1. CaCu5-type ThIr5: r2SCAN+SOC volume 17.6 Å3/atom [observed: volume 17.61 Å³/atom (diffraction)]